Computed values

[BLYP] HfMn₃Ga₈ in P3m1, no. 156: calculated VBM–CBM gap = 0.00 eV
[optB86b-vdW] Sr3As2 in P-3m1: calculated minimum direct band gap = 0.803 eV
[r2SCAN] CdAl₂O₄ (cadmium aluminum oxide) in Imma, no. 74: effective mass of electrons = 0.32 mₑ
[HSE06] LiAl₂B₆ in P6/mmm, no. 191: electronic density of states near the Fermi level (within about 0.2 eV) = 0.124 states/eV per atom
[PBEsol] IrCo₅Ni in Cmmm, no. 65, (100) plane strained biaxially by +3%, remaining dimensions unchanged: ⟨d_NN⟩ = 2.501 Å, smallest first-neighbour distance of cobalt = 2.475 Å, distance from Co to its farthest first-shell neighbor = 2.602 Å
[GW (G0W0@PBE)] B₂PAs in P3m1, no. 156, (0001) biaxial strain, ε = -1.2%: calculated minimum direct band gap = 3.332 eV
[HSE06] cubic perovskite barium metatitanate, (001) biaxial strain, ε = -2.4%: calculated minimum direct band gap = 3.284 eV [experiment: unstrained BaTiO3 (Pm-3m): band gap 3.41 eV (thermal gap from high-temperature equilibrium conductivity (above 600 C), conductivity minimum vs PO2)]
[HSE06] CS₂ (carbon bisulfide) in P4₂/mnm, no. 136, at a pressure of 2 GPa (remark: doubtful): hole eff. mass (directional harmonic avg.) = 0.723 mₑ
[r²SCAN+rVV10] NbNi₂Al₈ in Immm, no. 71, (100) plane strained biaxially by +4.5%, remaining dimensions unchanged (remark: doubtful: the average over energy may be far from the value at the Fermi level itself, and can even change the other way): electronic density of states near the Fermi level (within about 0.4 eV) = 0.305 states/eV per atom
[r2SCAN] ZrPt₆Ag in Amm2, no. 38: volume = 16.0 Å3/atom
[r2SCAN] TaV₃Co₄Ge₄ in Pm, no. 6: electronic density of states near the Fermi level (within about 0.4 eV) = 0.712 states/eV per atom
[DD-RSH-CAM] C₄H₈I₄Sn in P4̄2₁c, no. 114, at a pressure of 3 GPa: calculated VBM–CBM gap = 5.09 eV
[LDA] Ag2Bi2O2SSe in P4mm: volume = 17.3 Å3/atom
[LDA] L21 ZrCo₂Al, lattice fixed to that of ZrCo₂Ga: magnetic moment = 0.00 Bohr magnetons per atom [experiment: unstrained ZrCo2Al (Fm-3m): saturation moment per atom 0.1975 μB]
[PET-MAD-S 1.6 (machine-learned potential)] BaAg4Sb2 in R-3m: single-crystal elastic constant C11 = 97.02 GPa, single-crystal elastic constant C12 = 46.18 GPa, single-crystal elastic constant C13 = 26.86 GPa, single-crystal elastic constant C33 = 74.96 GPa, single-crystal elastic constant C44 = 5.18 GPa
[SevenNet-0 (machine-learned potential)] AgGaSO in P1, no. 1, 60% unlike-species pairs, P1 ordering (remark: doubtful: a label or description may not fit the structure that was computed): volume = 17.7 Å3/atom